Simulation summary

r2SCAN meta-GGA gives Al$_6$TiLi in Fm-3m a volume of 15.6 Å³/atom.

GGA-PBEsol gives Mg2CoH6 in Fm-3m a volume of 7.0 Å³/atom.

r2SCAN+rVV10 predicts that MgBeSe2 in I-42d has a volume of 21.1 Å³/atom.

optB86b-vdW predicts that SbAsTe$_3$ in P-3m1 has a volume of 30.8 Å³/atom.

r2SCAN meta-GGA gives CaAlSiO4(OH) in P212121 a volume of 9.5 Å³/atom. When it is measured, the volume is 9.51 Å³/atom (diffraction).

r2SCAN meta-GGA gives RbKPt in F-43m a volume of 38.1 Å³/atom.

r2SCAN meta-GGA gives AsPO$_4$ in Cc a volume of 13.1 Å³/atom. Experimentally, AsPO4 (Pnma) has a volume of 12.71 Å³/atom (diffraction).

r2SCAN+rVV10 gives Sr4GeP4 in P-43n a volume of 27.0 Å³/atom.

r2SCAN meta-GGA gives PbPd$_2$Ho in Pmmn a volume of 19.8 Å³/atom.

r2SCAN+rVV10 gives K2In3 in I4/mmm a volume of 35.0 Å³/atom.

rev-vdW-DF2 gives ReMo$_2$NbTe$_8$ in Pmm2 a volume of 25.6 Å³/atom.

r2SCAN+rVV10 gives HgCu$_2$TeI$_2$ in Cmc2$_1$ a volume of 29.5 Å³/atom.

r2SCAN+rVV10 gives In$_3$Sr$_3$N in Cmcm a volume of 27.0 Å³/atom.

GGA-PBE predicts that Cu$_4$PdNb in F-43m has a volume of 13.3 Å³/atom.

optB86b-vdW predicts that ZrCl$_3$ in R-3c has a volume of 27.3 Å³/atom. Measurements on ZrCl3 (C2/m) find a volume of 40.84 Å³/atom (diffraction).

r2SCAN meta-GGA gives YTh2C in P-3m1 (no spin) a volume of 27.3 Å³/atom.

r2SCAN meta-GGA gives AlCu$_2$RuSi in I4mm a volume of 12.3 Å³/atom.

r2SCAN meta-GGA predicts that BiPdLi$_2$ in F-43m has a volume of 17.3 Å³/atom.

r2SCAN meta-GGA gives AuCs$_3$Te$_2$ in R-3c a volume of 52.7 Å³/atom.

HSE06 hybrid DFT predicts that BiRb$_3$ in P6$_3$/mmc has a volume of 52.2 Å³/atom.

r2SCAN+D4 predicts that LuCuSe2 in Pnma has a volume of 22.1 Å³/atom.

r2SCAN+rVV10 gives CsBrClF in Cm a volume of 30.4 Å³/atom.

r2SCAN meta-GGA predicts that Li2SrNi2P2 in R-3m has a volume of 15.7 Å³/atom.

BEEF-vdW predicts that AuYGe in P-6m2 has a volume of 21.5 Å³/atom. Experiment gives AuYGe (P63mc) a volume of 20.52 Å³/atom (diffraction).